We ran r2SCAN-L on rhombohedral Lu₂C₃N₆ (R3̄c, rhombohedral) and found that its average volume per atom is 15.2 Å^3/atom. Experiment gives it a volume of 15.13 Å³/atom (293 K, diffraction).

When monoclinic Sr₂Pb₄Sb₃As (Cm, monoclinic) is calculated with HSE06 hybrid DFT, the average volume per atom is 34.2 Å^3/atom.